Calculations on Mg2HgPb (space group Fm-3m) with r²SCAN+D3(BJ) yield a mean atomic volume of 23 A^3/atom. With revTPSS, we obtain for LiAgB2Se4 (space group I-4) a mean atomic volume of 18 A^3/atom. With DFT-HSE06, we obtain for Cu2CdSiSSe3 (space group Cm) (+1.6% uniaxial strain along [100]) a mean atomic volume of 22 A^3/atom. With DFT (LDA), we obtain for orthorhombic Mg-Sc-Co compound MgSc2Co2 (space group Immm) (at 1.5 GPa) a mean atomic volume of 15 A^3/atom. Calculations on tetragonal KAg2PS4 (space group I-42m) with WC yield a mean atomic volume of 22 A^3/atom. As measured, it has a volume of 22.56 Å³/atom (diffraction). With PET-MAD-S 1.6 (machine-learned potential), we obtain for tetragonal silver copper thallium sulfide (AgCuTl2S4) (space group I-42m) (+1.2% biaxial strain in the (001) plane) a mean atomic volume of 24 A^3/atom. With r²SCAN+SOC, we obtain for tetragonal Sc-Au-Ag compound ScAuAg (space group I4mm) (+1% uniaxial strain along [110]) a mean atomic volume of 18 A^3/atom. Calculations on trigonal ordered Mg0.5Cd0.25Hg0.25Te (space group P3m1) (-2% biaxial strain in the (0001) plane) with SevenNet-l3i5+D3(BJ) (machine-learned potential) yield a mean atomic volume of 33 A^3/atom. Calculations on orthorhombic Hf-Pt compound HfPt5 (space group Cmmm) with DFT-HSE06 yield a mean atomic volume of 16 A^3/atom. With DFT-r2SCAN, we obtain for 4H-Ge (-1.6% uniaxial strain along [11-20]) a mean atomic volume of 23 A^3/atom. As measured, unstrained Ge (Fd-3m) has a volume of 22.64 Å³/atom (298 K, diffraction). Calculations on cubic titanium platinum silicide (TiPtSi) (space group F-43m) with DFT (LDA) yield a mean atomic volume of 16 A^3/atom. Calculations on rhombohedral Al4BNSb4 (space group R3m) with DFT-PBEsol yield a mean atomic volume of 23 A^3/atom.